Simulation summary

Formula & Symmetry & System & Functional & Remark & Result & experimental value \\
\hline
ThCN & C2/m & - & PBEsol & - & lowest zone-center optical phonon frequency (negative if imaginary) 93.72 cm^-1; average high-frequency dielectric constant 7.543; n_avg (long-wavelength limit, mean over directions) 2.746 & - \\
cinnabar (HgS) & - & - & LDA & - & formation energy from the elements -0.40 eV atom⁻¹ & formation enthalpy = -58.2 kJ/mol (α (cinnabar), 298 K) \\
In3PSb2 & P3m1 & - & PET-MAD-S 1.6 (machine-learned potential) & - & lowest zone-center optical phonon frequency (negative if imaginary) 34.39 cm^-1 & - \\
InB₇N₈ & Cmm2 & under an applied pressure of 2 GPa & HSE06 & - & calculated band gap 3.73 eV & - \\
YAlO₃ & R-3c & - & r2SCAN & - & calculated band gap 5.66 eV & - \\
Si2CN4 & Aea2 & - & HSE06@PBE & - & calculated minimum direct energy gap 5.803 eV & - \\
Ti3Al & P63/mmc & +3.6% shear strain between [0001] and [1-100] & r2SCAN & - & ΔE vs. the undeformed cell 4.579 meV atom⁻¹; shearing stress 2.465 GPa & - \\
InGaO₃ & R32 & - & revPBE & - & calculated band gap 1.47 eV & InGaO3 (β-Ga2O3 type, C2/m): band gap = 3.3 eV (approximate) \\
SnSiO₄ & Cmmm & +1% biaxial strain in (010), no Poisson relaxation & PBE & - & calculated band gap 1.84 eV & - \\
NbWSe₄ & - & two-dimensional (2D) nanosheet & WC & - & density of states N(E) averaged over approximately E_F ± 0.2 eV 0.591 states/eV per atom & - \\
MoSe₂ & - & two-dimensional (2D) nanosheet & PBE & - & work function 4.56 eV & - \\
HfTiW₂Mo₂ & Imm2 & biaxially strained by +2% in the (001) plane & PBEsol & - & density of states N(E) averaged over approximately E_F ± 0.2 eV 0.503 states/eV per atom; ΔE vs. the undeformed cell 11.64 meV atom⁻¹; mean in-plane stress σ_∥ (positive = tensile) 5.444 GPa & - \\
TaNbO₅ & Pm & biaxially strained by -1% in the (001) plane & r2SCAN & doubtful & hole eff. mass (directional harmonic avg.) 2.101 mₑ & - \\
MnPdPt₂ & P4mm & - & r2SCAN & - & density of states N(E) averaged over approximately E_F ± 0.2 eV 0.798 states/eV per atom; degree of spin polarisation around E_F 23.37 %; maximum site-projected spin moment 4.091 μB & - \\
Zn₄S₃O & Cm & +2.4% biaxial strain in (010), no Poisson relaxation & PBEsol & - & mean nearest-neighbor separation 2.182 Å; minimum distance from O to its nearest neighbors 2.044 Å; distance from O to its farthest first-shell neighbor 2.146 Å & - \\
Hf₃TiO₈ & Cmmm & in the Hf₃ZrO₈ lattice & r2SCAN & - & lowest zone-center optical phonon frequency (negative if imaginary) -288.2 cm^-1 & - \\
B2 RbCl & - & biaxially strained by -1% in the (110) plane & PBEsol & - & volume per atom 29.0 A^3/atom & unstrained RbCl (Fm-3m): volume = 35.63 Å³/atom (diffraction) \\
BeZnSnGeP₄ & I-4 & +0.75% [001]/[110] shear strain & LDA & - & hole eff. mass (directional harmonic avg.) 0.216 mₑ & - \\
3C-SiC & F-43m & - & GFN1-xTB (tight binding) & - & Hill shear modulus 137.3 GPa; polycrystalline Young's modulus (Hill) 336.7 GPa; ΔE relative to P63mc -14.24 meV atom⁻¹; Poisson's ratio (Voigt–Reuss–Hill average) 0.226; theoretical Vickers hardness (H_v, empirical model) 20.74 GPa & shear modulus = 192 GPa (zinc blende (3C, beta), quoted earlier experiment), Young's modulus = 450 GPa (polycrystal, CVD, average of commercial grades), Poisson's ratio = 0.16 (β, cubic, polycrystal, chemical vapor deposited), Vickers hardness = 2500 kgf/mm², or 24.52 GPa (β, pressureless-sintered dense commercial ceramic) \\
InGaSe₃ & C2/m & in the InGaS₃ lattice & PBE & - & calculated band gap 0.00 eV & - \\
orthorhombic Ca₂Si & - & -1% uniaxial strain parallel to [010] & HSE06@PBE & - & calculated band gap 0.75 eV & unstrained Ca2Si (Pnma): band gap = 0.9 eV (298 K, from conductivity slope or optical absorption edge, not stated which) \\
Zr₂Pt₃S₂Se₈ & P-3m1 & uniaxial strain ∥ [11-20]: +3.6%, transverse dimensions constant & PBE+D3(BJ) & doubtful & density of states N(E) averaged over approximately E_F ± 0.4 eV 0.191 states/eV per atom & - \\
ScInO3 & R3c & - & MACE-MPA-0 (machine-learned potential) & - & volume per atom 12.6 A^3/atom & - \\
Mn3Fe5 & Im-3m & - & PBEsol & - & lattice parameter a 5.554 Å; theoretical density 8.608 g cm⁻³; mean nearest-neighbor separation 2.405 Å & - \\
Cd4SeTe3 & Cm & +2.4% biaxial strain in the (100) plane, other dimensions held & mBJ & - & calculated band gap 1.52 eV & - \\
ZrCo6Ge6 & P6/mmm & - & r2SCAN & - & formation energy from the elements -0.21 eV atom⁻¹ & - \\
NaCoVO₄ & Cmcm & - & PBE+U & - & formation energy from the elements -2.06 eV atom⁻¹ & - \\
Zr₃Al₃C₅ & P6₃/mmc & under an applied pressure of 4.5 GPa & PBEsol & - & volume per atom 11.8 A^3/atom & - \\
cubic Li₃Bi & - & - & PBE+D3 & - & volume per atom 18.1 A^3/atom & - \\
Sr₃Ca₃Au₂Hg₂ & Amm2 & - & PET-OMAD-S (machine-learned potential) & - & formation energy from the elements -0.56 eV atom⁻¹ & - \\
NiFe & Pm-3m & - & PW91 & - & density of states N(E) averaged over approximately E_F ± 0.2 eV 1.486 states/eV per atom; ⟨v_F⟩ 2.687 10⁵ m/s; degree of spin polarisation around E_F -78.33 %; maximum site-projected spin moment 2.622 μB & Fe0.5Ni0.5 (alloy, Fm-3m): ordered moment = 2.6 μB (for Fe, neutron diffraction and magnetometry) \\
ScGaN₂ & P-4m2 & - & PBEsol & - & theoretical density 4.634 g cm⁻³; mean nearest-neighbor separation 2.005 Å; lattice parameter a 3.309 Å; length of lattice vector c 4.671 Å; ⟨d⟩ from the Sc site to its 4 NNs 2.068 Å & - \\